| Compound | Space group | System | Method | Volume [Å³/atom] | experiment |
|---|---|---|---|---|---|
| ordered TiGe0.5Si1.5 | C222 | uniaxially strained by -1.2% along [001] | MACE-MPA-0 (machine-learned potential) | 14.4 | - |
| SiO2 (silica) | P6322 | under biaxial strain of +1.5% in the (11-20) plane | CHGNet 0.3.0 (machine-learned potential) | 16.6 | unstrained SiO2 (P3221): volume 13.03 Å³/atom (diffraction) |
| L21 Ag2InLa | - | - | MACE-MPA-0 (machine-learned potential) | 24.0 | volume 22.90 Å³/atom (diffraction) |
| Bi3SbTe6 | Pm | +2.4% uniaxial strain along [100] | PET-MAD-S 1.6+D3(BJ) (machine-learned potential) | 34.8 | - |
| O6Si2Sn | C222 | - | PBEsol | 16.3 | - |
| ordered Hf0.25Zr0.75S2 | P-43m | - | PBEsol | 19.9 | - |
| wurtzite aluminum nitride | P63mc | at a pressure of 10 GPa | CHGNet 0.3.0+D3(BJ) (machine-learned potential) | 9.9 | AlN (P63mc) at ambient pressure: volume 10.43 Å³/atom (diffraction) |
| PbS2Zn | P3m1 | - | PBEsol | 25.4 | - |
| ordered Cu2Sb0.25As0.75 | Amm2 | - | PET-OMAD-S (machine-learned potential) | 14.3 | - |
| CrO6W | Pm | - | LDA+U | 14.1 | - |
| ZrTiSe4 | P-4m2 | - | LDA | 21.4 | ZrTiSe4 (P2/m): volume 23.13 Å³/atom (diffraction) |
| ordered PbHgS1.5Se0.5 | P3m1 | at a pressure of 4.5 GPa | PBEsol | 27.8 | - |
| WMoO6 | P4/mmm | - | PBEsol | 13.7 | - |
| ordered Hf0.5Zr0.5O2 | I-4m2 | - | LDA | 13.6 | - |
| CaPb2Zn2 | P4/nmm | - | AM05 | 25.2 | - |
| LiGaCl4 (lithium tetrachlorogallate) | C2/m | - | PBE+D3(BJ) | 21.1 | - |
| SnO2 | P63/mmc | - | r²SCAN | 28.8 | SnO2 (P42/mnm): volume 11.91 Å³/atom (diffraction) |
| Sb2SiO5 | Cmc21 | - | LDA | 12.8 | - |
| Pd4SiGe3 | P21/m | at 9 GPa | PBEsol | 14.7 | - |
| ordered K1.5Na0.5TeO3 | P-3 | - | r²SCAN | 18.3 | - |
| Ge2HfO8Si | P-1 | - | PBE | 10.0 | - |
| Ge4NiPt2Zr | Pm | uniaxially strained by +2% along [010] | PBE | 17.4 | - |
| NiSi4Ti | R-3m | - | MACE-MPA-0 (machine-learned potential) | 14.8 | - |
| ordered GaTe0.25Se0.75 | P3m1 | uniaxially strained by +1.2% along [11-20] | vdW-DF-cx | 26.9 | - |
| Sn2Ge3Si7 | Cm | +3% uniaxial strain along [001] | PET-MAD-S 1.6 (machine-learned potential) | 23.3 | - |
| In8Mn4Zr | I4/mmm | - | PBE | 20.2 | - |
| In2Pt8Te | P4/mmm | - | MACE-MPA-0 (machine-learned potential) | 17.5 | - |
| BiSbO4 (bismuth antimonate) | P-4m2 | at a pressure of 15 GPa | optB88-vdW | 12.3 | BiSbO4 (C2/c) at ambient pressure: volume 12.86 Å³/atom (293 K, diffraction) |
| ordered Ga0.25Sc0.75N | P-6m2 | - | PET-MAD-S 1.6 (machine-learned potential) | 12.8 | - |
| AuSbSSe | R3m | at 3 GPa | PBE+D3 | 26.2 | - |
| ordered LuGa0.5Al0.5O3 | Cm | - | PET-OMat-S+D3(BJ) (machine-learned potential) | 11.7 | - |
| HfO2 (hafnium oxide) | P42/nmc | - | MACE-MPA-0 (machine-learned potential) | 11.3 | HfO2 (P21/c): volume 11.53 Å³/atom (diffraction) |